formula; space group; system; theory; remark; result; observed
nickel vanadium sulfide Ni7VS16; R-3, rhombohedral; -; r2SCAN meta-GGA; -; bulk modulus 93 GPa; -
orthorhombic LaInO3; Pnma; interstitial Zn; r2SCAN meta-GGA; -; "voltage for one added Zn atom -2.23 V; volume that one added Zn atom takes up 25.8 Å³; change of the cell's net moment with one Zn atom added 0.00 μB"; -
potassium carbide K2C2; I41/acd, tetragonal; (213) slab; r2SCAN+rVV10; perhaps lowered by a distortion; surface energy 0.37 J/m2; -
Sr16Rh8Ta7SbO48; I4/m, tetragonal; -; r2SCAN meta-GGA; -; "hole mass in the heaviest direction 3.27 mₑ; holes' distance to the next band at their edge 0.00 eV; holes' least distance to the next band, among the states near their edge 0.00 eV; distance from the holes' edge to the other spin's 0.00 eV"; -
ordered Sc3Te0.5Se1.5; P21/m, monoclinic; -; r2SCAN meta-GGA; -; "density 4.71 g/cm³; energy above competing phases 89 meV/atom; cohesive energy 4.69 eV/atom; states at Fermi level 0.47 per eV per atom"; -
intermetallic VMn; Pm-3m, cubic; -; r2SCAN meta-GGA; -; net magnetic moment 0.10 μB/atom; -
intermetallic Ta5Mo4Fe; P4/mmm, tetragonal; (001) slab; r2SCAN meta-GGA; -; surface energy 2.91 J/m2; -
CrSeCl; Pmmn, orthorhombic; (001) slab; r2SCAN+rVV10; -; ionization energy 6.48 eV; -
HfGeSe3; R-3, rhombohedral; -; r2SCAN+rVV10; -; net magnetic moment 0.00 μB/atom; -
YPt2Zn3; P6/mmm; (30-31) surface; r2SCAN meta-GGA; -; surface energy 1.46 J/m2; -
o-ZrRuP; -; -; r2SCAN+rVV10; -; formation energy -1.24 eV/atom; -
nickel palladium silicide NiPd3Si4; P21/m, monoclinic; -; r2SCAN meta-GGA; -; net magnetic moment 0.00 μB/atom; -
scheelite-type NaCeMo2O8; I-4, tetragonal; (112) slab; r2SCAN meta-GGA; -; surface energy 0.57 J/m2; -
intermetallic Zr5CuBi3; P63/mcm, hexagonal; -; r2SCAN+rVV10; -; net magnetic moment 0.00 μB/atom; -
barium gallium arsenide BaGa2As2; P21/c, monoclinic; -; r2SCAN+rVV10; -; "shear modulus 28 GPa; Young's modulus 69 GPa"; -
intermetallic TiMoTc2; Fm-3m, cubic; -; r2SCAN+rVV10; -; bulk modulus 267 GPa; -
titanium silicide Ti5Si4; Pnma, orthorhombic; (010) slab; r2SCAN meta-GGA; -; surface energy 1.91 J/m2; -
Lu15BiO16Se8; Cm; -; r2SCANh; -; net magnetic moment 0.00 μB/atom; -
iridium germanide IrGe; Pnma, orthorhombic; (010) slab; r2SCAN meta-GGA; -; work function 4.82 eV; -
intermetallic MgNiIn4; Cmcm, orthorhombic; (010) slab, no spin; r2SCAN meta-GGA; -; surface energy 0.63 J/m2; -
thorium ruthenium carbide ThRu3C; Pm-3m, cubic; (110) slab; r2SCAN+rVV10; -; surface energy 2.61 J/m2; -
lanthanum yttrium oxide La3YO6; R-3, rhombohedral; (21-34) slab; HSE06, as a correction to r2SCAN+rVV10; -; "ionisation energy by HSE06 5.38 eV; electron affinity by HSE06 -0.03 eV"; -
CuAu-ordered GaAs0.5P0.5; -; -; HSE06 hybrid DFT; -; theoretical band gap 1.87 eV; GaAs0.5P0.5 (alloy, F-43m): band gap 2.0 eV (300 K)
terbium cobalt carbide TbCoC2; Amm2, orthorhombic; (111) slab, no spin; r2SCAN meta-GGA; -; surface energy 1.66 J/m2; -